| crystal | space group | method | remark | cell volume per atom [Å^3/atom] | experiment |
|---|---|---|---|---|---|
| Ti5Rh4Pd | P4/mmm | GGA-PBEsol | - | 14.6 | - |
| PbSnGa₂Mg₈ | No. 139 | r²SCAN+D3(BJ) | - | 23.7 | - |
| In2Te3 | P1 | r²SCAN+D3(BJ) | doubtful | 33.6 | In2Te3 (F-43m): volume 35.18 Å³/atom (diffraction) |
| PdRhLa₄ | No. 124 | SevenNet-l3i5 (machine-learned potential) | - | 28.7 | - |
| MgPbBaN₆Ge₆O₆ | No. 146 | GGA-PBEsol | - | 15.1 | - |
| Au₄Lu | No. 87 | PET-MAD-S 1.6 (machine-learned potential) | - | 18.8 | - |
| WCrB₂ | No. 109 | BEEF-vdW | - | 9.5 | - |
| Bi₂NiCoZr₂ | No. 115 | MACE-MPA-0 (machine-learned potential) | - | 20.2 | - |
| SrBaGe₃ | No. 63 | PET-OMAD-S (machine-learned potential) | - | 27.6 | - |
| SrY2Te4 | Cmcm | GGA-PBEsol | - | 33.2 | - |
| Sc2FeSi2 | C2/m | GGA-PBEsol | - | 15.8 | - |
| L12 ZnCu₃ | - | r²SCAN | - | 12.0 | - |
| Ta2W3S10 | Cm | r²SCAN+D3(BJ) | - | 18.4 | - |
| Sc8SnSiGe2S4 | C2/m | r²SCAN | - | 20.0 | - |
| HfZn3AlGa2 | C2/m | r²SCAN | - | 17.7 | - |
| AuAg₄MgCa | No. 119 | HSE | - | 20.1 | - |
| NiIr | No. 166 | MACE-MPA-0 (machine-learned potential) | - | 12.9 | - |
| Al₄PtNiIr₄Mn₂Hf₄ | No. 121 | r²SCAN | - | 15.0 | - |
| Mo₄Ti | No. 166 | r²SCAN+rVV10 | - | 15.5 | - |
| VTi₃Zr₂N₈ | No. 8 | r²SCAN | - | 10.2 | - |
| Mn₂WSi | No. 65 | r²SCAN | - | 11.9 | - |
| AuCu₅Pt₄Ba₂ | No. 65 | GGA-PBEsol | - | 17.8 | - |
| FeNb₂B₂ | No. 127 | MACE-MPA-0 (machine-learned potential) | - | 11.3 | - |
| ZnSe | No. 59 | Stillinger-Weber (force field) | - | 26.9 | ZnSe (F-43m): volume 22.55 Å³/atom (diffraction) |